Computed values

Task: estimate the HSE06 hybrid DFT result for BeHg₂Zn₂Se₅ (I-4m2, no. 119) (+1.2% uniaxial strain parallel to [100]).
Answer: c-axis lattice parameter 29.33 Å, crystallographic density D_x 6.416 g cm⁻³, mean nearest-neighbour (NN) spacing 2.459 Å, shortest Zn nearest-neighbour distance 2.463 Å, largest Zn–ligand distance in the first coordination shell 2.479 Å and mean lateral strain ε_lat -0.353 %

Task: estimate the r2SCAN meta-GGA result for SrPdAuSi2 (I-4m2) (+1.2% uniaxial strain along [110]).
Answer: computed energy gap 0.00 eV

Q: What does r2SCAN meta-GGA give for RbHg₄P₂Bi (R-3m, no. 166)?
A: The computed energy gap is 0.00 eV.

Q: What does DFT (PBEsol) give for LaHf₂Zn (P4/mmm, no. 123)?
A: The intrinsic resistivity at 300 K is 36.6 μΩ·cm.

Q: What does SCAN+rVV10 give for Tl3GaO4Cl4 (Fmm2)?
A: The hole effective mass (harmonic mean over directions) is 1.818 mₑ and the ΔH_mix relative to TlOCl (Pmmn) and GaOCl (Pmmn) is 24.97 meV atom⁻¹.

Q: What does SevenNet-l3i5 (machine-learned potential) give for CdSbP (I2₁2₁2₁, no. 24)?
A: The minimum optical phonon frequency ω_min at the Γ point (imaginary modes negative) is 42.65 cm⁻¹.

Task: estimate the HSE06 hybrid DFT result for ScTaO₄ (C2/m, no. 12).
Answer: crystallographic density D_x 5.889 g cm⁻³, mean nearest-neighbour (NN) spacing 1.931 Å, unit-cell edge length a 12.88 Å, b-axis lattice constant 3.896 Å, c-axis lattice parameter 6.817 Å and conventional-cell β 107.2 deg

Q: What does DFT-LDA give for vacancy-ordered double perovskite Rb₂SeBr₆?
A: The heat of formation is -1.50 eV/atom.

Q: What does DFT (PBEsol) give for GeSSe (I212121)?
A: The minimum optical phonon frequency ω_min at the Γ point (imaginary modes negative) is 47.75 cm⁻¹, the average ε_∞ is 7.089, the isotropic average of the lattice thermal conductivity tensor at 300 K is 2.415 W/m-K, the average lattice thermal conductivity of the isotopically pure crystal at 300 K is 2.473 W/m-K and the zero-frequency electronic refractive index (directional average) is 2.663.

Task: estimate the HISS result for chalcopyrite CdSnP₂ (I-42d, no. 122) (remark: without LO-TO splitting).
Answer: highest optical phonon frequency at Γ 370 cm⁻¹

Task: estimate the r2SCAN meta-GGA result for GaAl3P3As (Pm).
Answer: minimum optical phonon frequency ω_min at the Γ point (imaginary modes negative) 85.30 cm⁻¹

Q: What does r2SCAN meta-GGA give for Al₈P₅Sb₃ (Pm, no. 6) (+0.75% (010) biaxial strain)?
A: The minimum optical phonon frequency ω_min at the Γ point (imaginary modes negative) is 50.63 cm⁻¹.

Task: estimate the r2SCAN meta-GGA result for Ca5MgSe6 (Cm).
Answer: average ε_∞ 3.753 and zero-frequency electronic refractive index (directional average) 1.937

Task: estimate the DFT (PBEsol) result for Mg₆LaTi (P4/mmm, no. 123) (remark: not the ground state).
Answer: minimum optical phonon frequency ω_min at the Γ point (imaginary modes negative) 49.64 cm⁻¹

Q: What does r²SCAN+SOC give for Ti4PtLi (P4/mmm)?
A: The DOS near E_F (about ±0.2 eV) is 0.544 states/eV per atom.

Task: estimate the HISS result for B1 ZnO (-1.5% strain along [111], no Poisson relaxation).
Answer: computed energy gap 3.90 eV
In experiments on unstrained ZnO (P63mc), the band gap is 3.4 eV.

Q: What does r²SCAN+SOC give for AgZnGe (F-43m, no. 216)?
A: The DOS near E_F (about ±0.2 eV) is 0.320 states/eV per atom and the average electron speed at the Fermi level is 10.91 10⁵ m/s.

Task: estimate the r2SCAN meta-GGA result for CsRbNa₂BrCl₃ (Cm, no. 8) (remark: doubtful).
Answer: hole effective mass (harmonic mean over directions) 1.639 mₑ

Q: What does DFT (PBEsol) give for SrNiGa₃ (I4mm, no. 107)?
A: The DOS near E_F (about ±0.2 eV) is 0.497 states/eV per atom, the polycrystalline shear modulus in the Voigt-Reuss-Hill approximation is 36.00 GPa, the aggregate Young's modulus Y (VRH) is 92.74 GPa, the second-order elastic constant C11 is 122.9 GPa, the second-order elastic constant C12 is 27.25 GPa and the second-order elastic constant C13 is 61.34 GPa.

Q: What does DFT (PBEsol) give for LaPd₄Ag₂ (I4/mmm, no. 139)?
A: The intrinsic resistivity at 300 K is 18.3 μΩ·cm.

Q: What does HSE06 hybrid DFT give for CsAuS (Cmcm, no. 63)?
A: The computed direct band gap is 2.871 eV.

Task: estimate the DFT (PBEsol) result for CuAgAl₂O₄ (P-6m2, no. 187) (1/1 superlattice).
Answer: bulk elastic modulus 176 GPa

Task: estimate the PET-OMat-S (machine-learned potential) result for Na₂YAuI₅Br (P1, no. 1).
Answer: heat of formation -1.25 eV/atom

Q: What does BLYP give for Ti2PdN (R3m)?
A: The DOS near E_F (about ±0.2 eV) is 0.897 states/eV per atom and the average electron speed at the Fermi level is 2.196 10⁵ m/s.